Sn2Si2CGe3 [No. 160]
functional: r²SCAN
volume: 22.1 Å³/atom

Ga2AlAs3 [No. 44]
functional: MACE-MPA-0 (machine-learned potential)
volume: 23.5 Å³/atom

MoRu2IrO8 [No. 47]
functional: SevenNet-0 (machine-learned potential)
volume: 11.2 Å³/atom

InGaN2 [No. 160], +0.5% uniaxial strain along [0001]
functional: GFN1-xTB (tight binding)
volume: 15.0 Å³/atom

NiAs-type AlAs
functional: CHGNet 0.3.0 (machine-learned potential)
volume: 18.6 Å³/atom
experiment: AlAs (F-43m): volume = 22.67 Å³/atom (diffraction)

BaCdAsF [No. 129], +2% uniaxial strain along [001]
functional: rev-vdW-DF2
volume: 24.2 Å³/atom

Cd3MgS3Se [P3m1]
functional: PET-OMat-S (machine-learned potential)
volume: 26.3 Å³/atom

HfPtSe2Te2 [No. 6]
functional: PBE+D3(BJ)
volume: 24.4 Å³/atom

wurtzite InN
functional: TPSS
volume: 16.0 Å³/atom
experiment: volume = 15.39 Å³/atom (diffraction)

LaCeO3 [No. 156], +1.6% biaxial strain in the (0001) plane
functional: PBEsol
volume: 15.6 Å³/atom

β-Ge3N4 [P63/m]
functional: r²SCAN
volume: 12.4 Å³/atom

AuIn3PAs3 [No. 38]
functional: PBE
volume: 27.7 Å³/atom